L21 MnCo<sub>2</sub>Si, +1% equibiaxial strain in (001), other strain components zero | HSE06 | net magnetic moment μ: 1.27 μB/atom; vs measured: unstrained MnCo2Si (L2_1 Heusler, Fm-3m): saturation moment per atom 1.242 μB (5 K, SQUID magnetometry)
ScRuCo2C (space group P4/mmm) | MS0 | net magnetic moment μ: 0.35 μB/atom
YNiRh (space group P-6m2), cell parameters taken from YNiCu | HISS | net magnetic moment μ: 0.02 μB/atom
Co<sub>4</sub>AlIn<sub>2</sub>Ge (space group Pmmm), +4.5% equibiaxial strain in (001), other strain components zero | optB88-vdW | net magnetic moment μ: 0.26 μB/atom